Calculated properties

Crystal, Space group, Functional, Result, measured
SmZn4, No. 139, PBE, average volume per atom 19 Å^3/atom, -
Ta5W3Mo4N4, No. 99, PBE, theoretical density 14.58 g/cm³; E_compound − E_competing phases 17 meV/atom; cohesive energy per atom 7.59 eV atom⁻¹; N(EF) 0.29 per eV per atom, -
BiInS3, No. 62, r²SCAN+rVV10, calculated bandgap energy 1.6 eV, "BiInS3 (Pnma): band gap = 1.3 eV (film, 500 nm, optical absorption)"
ordered CsI2.5Br0.5, No. 6, HSE06, calculated minimum vertical gap between the valence and conduction bands 3.08 eV; theoretical density 3.40 g/cm³; E_compound − E_competing phases 10 meV/atom, -